First-principles data

In experiments on VPt3 (I4/mmm), the formation enthalpy is -110 kJ/mol (direct synthesis calorimetry at 1473 K). vdW-DF-C09 predicts that VPt3 in Pm-3m has an E_form of -0.45 eV/atom.
MACE-MPA-0 (machine-learned potential) predicts that Na2AlGaSSe3 in No. 1 has an E_form of -0.99 eV/atom.
rev-vdW-DF2 predicts that Nb3WTe2S2Se4 in Pm has an E_form of -0.75 eV/atom.
r2SCAN predicts that CoCu in P-3m1 has an E_form of 0.21 eV/atom.
r2SCAN gives ZrTiSn2S8 in No. 12 an E_form of -1.01 eV/atom.
PET-OMAD-S (machine-learned potential) gives SbBPAs in R3m an E_form of 0.02 eV/atom.
OFR2 gives TaRu5CoAl5 in No. 119 (remark: doubtful: it includes the strain energy of another functional's geometry) an E_form of -0.67 eV/atom.
PBEsol predicts that Sn3Cd3S2Te4 in Pm has an E_form of -0.32 eV/atom.